compound; symmetry; system; functional; remark; result; expt.
BaMgGe; P4/nmm; -; r²SCAN; -; mean atomic volume 28.8 Å3/atom; volume 28.42 Å³/atom (diffraction)
Sc4TaC4; C2/m; element: C, hole: whole; r2SCAN, with a whole hole; may be 1 to 2 eV off in a magnet with no gap; "C K-edge energy at the first inflection point (full core hole) 281.0 eV; energy of the first absorption maximum at the carbon K edge in the full-core-hole (FCH) approximation 285.8 eV; photon energy of the most intense C 1s NEXAFS resonance with a full core hole 285.8 eV"; -
YHf2VO8; I-42m; -; GW (G0W0 from r2SCAN); -; theoretical electronic band gap 4.49 eV; -
InGaI4; Pnna; (102) face; r2SCAN+rVV10; -; surface energy 0.15 J m-2; -
Zr4W3Mo3Re2; P-6m2; -; r²SCAN; -; mean atomic volume 18.1 Å3/atom; -
Mg2PtAu; P4/mmm; -; r²SCAN; -; K0 112 GPa; -
HgCd3Zn2Te2Se4; P-4m2; -; r2SCAN+rVV10; -; mean atomic volume 28.3 Å3/atom; -
Ca3Ga2As2S2; R-3m; -; r2SCANh; -; theoretical electronic band gap 1.46 eV; -
Mg4Ga2N; I41/amd; -; r²SCAN; -; "shear modulus G 62 GPa; Young's modulus 146 GPa"; -
TaNb3N5; Cm; -; GGA-PBEsol; -; "mass per unit volume 8.86 g cm⁻³; density of states at the Fermi energy 0.19 per eV per atom"; -
LiNi2Sn2; P-3m1; (10-10) surface, no spin; r²SCAN; -; surface energy 0.94 J m-2; -
La2Ni2Al; Immm; -; r²SCAN; -; total magnetic moment per atom 0.00 μ_B/atom; -